Within hybrid DFT (HSE06), orthorhombic Cu₈GeS₆ is found to have a high-frequency relative permittivity of 8.14, a refractive index of 2.85, a birefringence magnitude of 0.102, a sub-bandgap reflectance of 0.231 and a high-frequency polarizability α∞ of 39.9 Å³ per formula unit.
Within hybrid DFT (HSE06), potassium difluorodioxoiodate (KIO₂F₂) [#29] is found to have a high-frequency relative permittivity of 2.50, a refractive index of 1.58, a birefringence magnitude of 0.049, a sub-bandgap reflectance of 0.051 and a high-frequency polarizability α∞ of 8.33 Å³ per formula unit. Experiment gives KIO2F2 (Pca21) a refractive index of 1.554 (at 1064 nm, least principal value).
BaSrAuAs [#216] was studied in r2SCAN and r2SCAN+rVV10, where its high-frequency relative permittivity equals 16.5, its lattice contribution to the static dielectric constant equals 14.3, its refractive index equals 4.06, its birefringence magnitude equals 0.000, its sub-bandgap reflectance equals 0.366 and its high-frequency polarizability α∞ equals 23.3 Å³ per formula unit.
Within hybrid DFT (HSE06), Co(PF₆)₂ [#2] is found to have a high-frequency relative permittivity of 2.03, a refractive index of 1.42, a birefringence magnitude of 0.012, a sub-bandgap reflectance of 0.030 and a high-frequency polarizability α∞ of 9.98 Å³ per formula unit.
Within hybrid DFT (HSE06), LaGa₃(BO₃)₄ [#155] is found to have a high-frequency relative permittivity of 3.27, a refractive index of 1.81, a birefringence magnitude of 0.083, a sub-bandgap reflectance of 0.083 and a high-frequency polarizability α∞ of 20.4 Å³ per formula unit.
Within PBEsol+U, Cs₂Pd₃USe₆ [#69] is found to have a high-frequency relative permittivity of 7.63, a lattice contribution to the static dielectric constant of 6.28, a refractive index of 2.76, a birefringence magnitude of 0.695, a sub-bandgap reflectance of 0.219 and a high-frequency polarizability α∞ of 56.6 Å³ per formula unit.
Within DFT (r2SCAN), cubic double perovskite Ba₂BiSbO₆ (remark: has imaginary modes) is found to have a high-frequency relative permittivity of 4.87, a refractive index of 2.21, a birefringence magnitude of 0.000, a sub-bandgap reflectance of 0.142, a high-frequency polarizability α∞ of 21.2 Å³ per formula unit and a highest longitudinal-optic (LO) polar mode frequency of 669 cm^-1.
CaB₂C₆ [#42] was studied in hybrid DFT (HSE06), where its high-frequency relative permittivity equals 8.87, its refractive index equals 2.98, its birefringence magnitude equals 1.675, its sub-bandgap reflectance equals 0.247 and its high-frequency polarizability α∞ equals 17.7 Å³ per formula unit.
In5S5Cl [P21/m] was studied in hybrid DFT (HSE06), where its high-frequency relative permittivity equals 6.79, its refractive index equals 2.61, its birefringence magnitude equals 0.116, its sub-bandgap reflectance equals 0.198 and its high-frequency polarizability α∞ equals 42.2 Å³ per formula unit.
Within PBEsol+U, CaAg₂RhF₈ [#10] (remark: has imaginary modes) is found to have a high-frequency relative permittivity of 3.26, a refractive index of 1.81, a birefringence magnitude of 0.274, a sub-bandgap reflectance of 0.083, a high-frequency polarizability α∞ of 19.2 Å³ per formula unit and a highest longitudinal-optic (LO) polar mode frequency of 623 cm^-1.
Within DFT (r2SCAN), RbTmO₂ [#166] is found to have a high-frequency relative permittivity of 3.44, a lattice contribution to the static dielectric constant of 10.4, a refractive index of 1.85, a birefringence magnitude of 0.087, a sub-bandgap reflectance of 0.090 and a high-frequency polarizability α∞ of 7.00 Å³ per formula unit.
Within hybrid DFT (HSE06), NiTe6O13 [R-3] is found to have a high-frequency relative permittivity of 4.71, a refractive index of 2.17, a birefringence magnitude of 0.116, a sub-bandgap reflectance of 0.136 and a high-frequency polarizability α∞ of 37.6 Å³ per formula unit.
ytterbium orthoborate (YbBO₃) [#167] was studied in r2SCAN and HSE06, where its high-frequency relative permittivity equals 3.14, its lattice contribution to the static dielectric constant equals 8.11, its refractive index equals 1.77, its birefringence magnitude equals 0.078, its sub-bandgap reflectance equals 0.078 and its high-frequency polarizability α∞ equals 5.67 Å³ per formula unit. In the lab, YbBO3 (phase not stated) shows a refractive index of 1.812 (at 589 nm, middle principal value).
Mg₂FeSbO₆ [#146] was studied in hybrid DFT (HSE06), where its high-frequency relative permittivity equals 3.97, its refractive index equals 1.99, its birefringence magnitude equals 0.008, its sub-bandgap reflectance equals 0.110 and its high-frequency polarizability α∞ equals 12.5 Å³ per formula unit.
yttrium heptatantalate (YTa₇O₁₉) [#188] was studied in DFT (r2SCAN), where its high-frequency relative permittivity equals 5.06, its lattice contribution to the static dielectric constant equals 33.5, its refractive index equals 2.25, its birefringence magnitude equals 0.061, its sub-bandgap reflectance equals 0.148 and its high-frequency polarizability α∞ equals 45.6 Å³ per formula unit.
Sc₄O₄S₃ [#38] was studied in DFT (r2SCAN), where its high-frequency relative permittivity equals 6.92, its lattice contribution to the static dielectric constant equals 21.4, its refractive index equals 2.63, its birefringence magnitude equals 0.716, its sub-bandgap reflectance equals 0.202 and its high-frequency polarizability α∞ equals 24.7 Å³ per formula unit.
Within r2SCAN+U and HSE06, manganese(III) orthophosphate (MnPO₄) [#15] is found to have a high-frequency relative permittivity of 3.57, a lattice contribution to the static dielectric constant of 5.11, a refractive index of 1.89, a birefringence magnitude of 0.203, a sub-bandgap reflectance of 0.095 and a high-frequency polarizability α∞ of 7.29 Å³ per formula unit. When MnPO4 (purpurite, Pnma) is measured, the refractive index is 1.92 (single crystal, at 589 nm, greatest principal value) and the size of the birefringence is 0.07 (at 589 nm).
ScSbS₃ [#11] was studied in r2SCAN and r2SCAN+rVV10, where its high-frequency relative permittivity equals 8.15, its lattice contribution to the static dielectric constant equals 10.4, its refractive index equals 2.85, its birefringence magnitude equals 0.729, its sub-bandgap reflectance equals 0.231 and its high-frequency polarizability α∞ equals 19.5 Å³ per formula unit.
Within hybrid DFT (HSE06), tetragonal yttrium digermanate is found to have a high-frequency relative permittivity of 3.33, a refractive index of 1.82, a birefringence magnitude of 0.012, a sub-bandgap reflectance of 0.085 and a high-frequency polarizability α∞ of 15.0 Å³ per formula unit. Experimentally, it has a refractive index of 1.84.
BaCu(SeO₄)₂ [#2] was studied in hybrid DFT (HSE06), where its high-frequency relative permittivity equals 3.11, its refractive index equals 1.76, its birefringence magnitude equals 0.100, its sub-bandgap reflectance equals 0.076 and its high-frequency polarizability α∞ equals 16.4 Å³ per formula unit.
Within DFT (r2SCAN), MgZnW₂N₄ [#164] is found to have a high-frequency relative permittivity of 10.8, a lattice contribution to the static dielectric constant of 10.8, a refractive index of 3.29, a birefringence magnitude of 0.917, a sub-bandgap reflectance of 0.285 and a high-frequency polarizability α∞ of 14.3 Å³ per formula unit.
CsEr₂Cu₃S₅ [#63] was studied in DFT (r2SCAN) (remark: has imaginary modes), where its high-frequency relative permittivity equals 6.98, its refractive index equals 2.64, its birefringence magnitude equals 0.101, its sub-bandgap reflectance equals 0.203, its high-frequency polarizability α∞ equals 36.3 Å³ per formula unit and its highest longitudinal-optic (LO) polar mode frequency equals 345 cm^-1.
Within hybrid DFT (HSE06), Bi4Ge3O12 [I-43d] is found to have a high-frequency relative permittivity of 3.97, a refractive index of 1.99, a birefringence magnitude of 0.000, a sub-bandgap reflectance of 0.110 and a high-frequency polarizability α∞ of 34.8 Å³ per formula unit. Experimentally, it has an electronic permittivity of 4.335 (cubic eulytite, single crystal, 300 K, IR reflectivity) and a refractive index of 2.15 (undoped).
In2GeS4 [Pnma] was studied in DFT (r2SCAN), where its high-frequency relative permittivity equals 7.99, its lattice contribution to the static dielectric constant equals 8.65, its refractive index equals 2.83, its birefringence magnitude equals 0.203, its sub-bandgap reflectance equals 0.228 and its high-frequency polarizability α∞ equals 26.5 Å³ per formula unit.
trimagnesium diphosphide (Mg₃P₂) [#206] was studied in DFT (r2SCAN), where its high-frequency relative permittivity equals 6.41, its lattice contribution to the static dielectric constant equals 4.56, its refractive index equals 2.53, its birefringence magnitude equals 0.000, its sub-bandgap reflectance equals 0.188 and its high-frequency polarizability α∞ equals 16.6 Å³ per formula unit.
CaLaAl₃O₇ [#35] was studied in hybrid DFT (HSE06), where its high-frequency relative permittivity equals 3.01, its refractive index equals 1.74, its birefringence magnitude equals 0.036, its sub-bandgap reflectance equals 0.072 and its high-frequency polarizability α∞ equals 15.0 Å³ per formula unit.
SrCuSF [#129] was studied in hybrid DFT (HSE06), where its high-frequency relative permittivity equals 4.54, its refractive index equals 2.13, its birefringence magnitude equals 0.283, its sub-bandgap reflectance equals 0.130 and its high-frequency polarizability α∞ equals 8.67 Å³ per formula unit.
Within r2SCAN+U and HSE06, Sr₃Cr₂O₈ [#1] is found to have a high-frequency relative permittivity of 3.68, a refractive index of 1.92, a birefringence magnitude of 0.015, a sub-bandgap reflectance of 0.099, a high-frequency polarizability α∞ of 20.3 Å³ per formula unit and a highest longitudinal-optic (LO) polar mode frequency of 965 cm^-1.
SrSF [#64] was studied in hybrid DFT (HSE06), where its high-frequency relative permittivity equals 3.50, its refractive index equals 1.87, its birefringence magnitude equals 0.267, its sub-bandgap reflectance equals 0.092 and its high-frequency polarizability α∞ equals 6.54 Å³ per formula unit.
Within r2SCAN and HSE06, dicopper chloride trihydroxide (Cu₂(OH)₃Cl) [#12] (remark: has imaginary modes) is found to have a high-frequency relative permittivity of 3.29, a refractive index of 1.81, a birefringence magnitude of 0.034, a sub-bandgap reflectance of 0.084, a high-frequency polarizability α∞ of 9.74 Å³ per formula unit and a highest longitudinal-optic (LO) polar mode frequency of 3531 cm^-1. When Cu2(OH)3Cl (atacamite, Pnma) is measured, the size of the birefringence is 0.049 (at 589 nm, gamma minus alpha). When Cu2(OH)3Cl (atacamite, Pnma) is measured, the refractive index is 1.86 (at 589 nm, single listed value).
SbAsO₄ [#11] was studied in r2SCAN and r2SCAN+rVV10, where its high-frequency relative permittivity equals 3.91, its lattice contribution to the static dielectric constant equals 12.6, its refractive index equals 1.98, its birefringence magnitude equals 0.253, its sub-bandgap reflectance equals 0.108 and its high-frequency polarizability α∞ equals 10.3 Å³ per formula unit.
BaLaAgTeSe₂ [#63] was studied in r2SCAN and r2SCAN+rVV10, where its high-frequency relative permittivity equals 6.49, its lattice contribution to the static dielectric constant equals 8.27, its refractive index equals 2.55, its birefringence magnitude equals 0.190, its sub-bandgap reflectance equals 0.190 and its high-frequency polarizability α∞ equals 29.0 Å³ per formula unit.